{"formula": "Mn2O3", "sg": "R-3c", "case": "spin-polarized, FM", "xc": "PBEsol", "cell volume per atom [A^3/atom]": 9, "lab value": "Mn2O3 (Ia-3): volume = 10.44 Å³/atom (diffraction)"}
{"formula": "MnSnF4", "sg": "C2/c", "xc": "PBE+U", "cell volume per atom [A^3/atom]": 18}
{"formula": "aphthitalite (K3NaS2O8)", "case": "(10-10) in-plane biaxial strain of -1.2%", "xc": "PET-OMAD-S (machine-learned potential)", "cell volume per atom [A^3/atom]": 14, "lab value": "unstrained K3NaS2O8 (P-3m1): volume = 14.59 Å³/atom (diffraction)"}
{"formula": "Eu7F12ClBr", "sg": "P-6", "xc": "PBE+U", "cell volume per atom [A^3/atom]": 17}
{"formula": "Sc2O3", "sg": "R-3c", "case": "at 4 GPa", "xc": "PET-MAD-S 1.6 (machine-learned potential)", "cell volume per atom [A^3/atom]": 11, "lab value": "Sc2O3 (Ia-3) at ambient pressure: volume = 11.80 Å³/atom (diffraction)"}
{"formula": "PdAu", "sg": "R-3m", "xc": "PET-OMat-S (machine-learned potential)", "cell volume per atom [A^3/atom]": 17}
{"formula": "cubic SrRuO3", "sg": "Pm-3m", "case": "at 5 GPa", "xc": "PBE", "cell volume per atom [A^3/atom]": 12, "lab value": "SrRuO3 (Pnma) at ambient pressure: volume = 12.08 Å³/atom (diffraction)"}
{"formula": "Pt3Zn3Sn2", "sg": "P-6m2", "case": "(0001) in-plane biaxial strain of -1.5%", "xc": "PBEsol", "cell volume per atom [A^3/atom]": 16}
{"formula": "SnSi3O8", "sg": "P3m1", "xc": "SevenNet-0 (machine-learned potential)", "cell volume per atom [A^3/atom]": 20}
{"formula": "Li2VBiO6", "sg": "R3", "case": "(0001) in-plane biaxial strain of +2%", "xc": "PBEsol", "cell volume per atom [A^3/atom]": 11}
{"formula": "BaSrHfZrO6", "sg": "P4/nmm", "xc": "r²SCAN+D3(BJ)-ATM", "cell volume per atom [A^3/atom]": 14}
{"formula": "PbCdSeTe", "sg": "R3m", "case": "+1.6% [0001] uniaxial strain", "xc": "PBEsol", "cell volume per atom [A^3/atom]": 28}